According to DFT (PBEsol), CdSe3Te4Zn6 [R3m] (+1% (0001) biaxial strain) has a volume of 26.7 Å³ per atom.

According to HSE06@PBE, Zn4SSeTe2 [Pm] has a calculated smallest direct gap of 1.242 eV.

At the PET-OMAD-S (machine-learned potential) level, cubic perovskite CsI3Sn shows a volume of 45.8 Å³ per atom. As measured, CsI3Sn (Pnma) has a volume of 43.59 Å³/atom (300 K, diffraction).

According to DFT (r2SCAN), MoNbP3Ta [R3] (remark: doubtful: it includes the strain energy of another functional's geometry) has a formation energy of -0.92 eV per atom.

At the HSE06@PBE level, ZrO2 [Pca21] (-2% biaxial strain in the (001) plane) shows a calculated band gap of 5.88 eV. Experimentally, unstrained ZrO2 (P21/c) has a band gap of 5.5 eV.

At the PET-MAD-S 1.6 (machine-learned potential) level, SiSn [Pmma] shows a volume of 27.0 Å³ per atom.

At the DFT (PBEsol) level, Br4FeRb [P4/mmm] (remark: doubtful: the gap is so narrow that the bands may be inverted) shows a hole mass (harmonic mean over directions) of 0.465 m_e.

According to DFT (r2SCAN), InAl5N6 [Cm] has a shortest distance from In to its first shell of neighbours of 2.089 Å and a longest distance from In to its first shell of neighbours of 2.123 Å.

According to DFT (PBE), GdScO3 [P3m1] (remark: without LO-TO splitting) has a highest zone-center phonon of 546 cm⁻¹. When GdScO3 (Pnma) is measured, the highest zone-centre phonon is 669 cm⁻¹ (single crystal, polarized Raman scattering at room temperature).

According to DFT (PBEsol), CoGe2Pd [P2_1] has a lattice constant a of 4.760 Å, a lattice constant b of 4.726 Å, a lattice constant c of 4.917 Å, a density of 9.326 g/cm³, a mean distance to the nearest neighbour of 2.388 Å and a β of the conventional cell of 90.00 °.

According to PBE+rVV10L, HfTe2 [P-3m1] (-1% biaxial strain in the (0001) plane) has a calculated band gap of 0.00 eV.

According to DFT (PBE), HfO8Zr3 [Amm2] (+0.5% (010) biaxial strain) has an electron effective mass of 0.83 electron masses.

At the SevenNet-0+D3(BJ) (machine-learned potential) level, beta-quartz GeO2 [P6_222] shows a volume of 16.5 Å³ per atom. Experimentally, GeO2 (P42/mnm) has a volume of 9.22 Å³/atom (diffraction).

According to AM05, AlFeLa2O6 [P4/mmm] has a density of states within about 0.2 eV of the Fermi level of 0.252 states/eV per atom, a spin polarisation near the Fermi level of -58.72 % and a largest spin moment on one atom of 2.142 μB.

According to DFT (PBEsol), SiTeZr [P4/nmm] has an elastic constant C44 of 66.83 GPa, a Poisson's ratio (Hill average) of 0.201, a longitudinal speed of sound in a polycrystal of 4.745 km/s, a transverse speed of sound in a polycrystal of 2.903 km/s and an elastic Debye temperature of 347.0 K.

According to MEAM (force field), Co3Mn [P-6m2] has a shear modulus (Hill average) of 71.25 GPa, a Young's modulus (Hill average) of 189.3 GPa, an elastic constant C11 of 293.3 GPa, an elastic constant C12 of 137.7 GPa, an elastic constant C13 of 124.7 GPa and an elastic constant C33 of 298.2 GPa.

According to PBE+D3(BJ), SSe5Sn3 [P3m1] has a calculated band gap of 0.47 eV. In experiments on SSe5Sn3 (alloy, P-3m1), the optical gap is 1.41 eV (300 K, piezoreflectance).

At the DFT (PBE) level, HfZr2O6 [C2] (-2% uniaxial strain along [001]) shows a longest distance from O to its first shell of neighbours of 1.962 Å and a mean transverse strain of 0.873 %.

According to DFT (PBEsol), Ge3N8Si3 [C2] has an electron effective mass of 0.37 electron masses.

At the GW (G₀W₀@LDA) level, S2W [P6_3/mmc] (-1.2% (0001) biaxial strain) shows a calculated band gap of 1.40 eV. In experiments on S2W (layered van der Waals crystal, P63/mmc), the band gap is 1.4 eV (300 K, ionic liquid-gated ambipolar transistor transfer curves).

At the DFT (r2SCAN) level, BaF4Sr [R-3m] shows a calculated smallest direct gap of 7.499 eV.

At the DFT (PBE) level, Ga6AlP7 [R3m] (remark: doubtful) shows an electron effective mass of 0.30 electron masses.

At the DFT (PBEsol) level, ZrTiN2 [P-6m2] shows a formation energy of -1.83 eV per atom.

At the DFT (PBEsol) level, InSe [Pnnm] (Pnnm before geometry optimization) shows a formation energy of -0.46 eV per atom. When InSe (R3m) is measured, the formation enthalpy is -118 kJ/mol (powder, 298 K, standard enthalpy from Barin's thermochemical tables).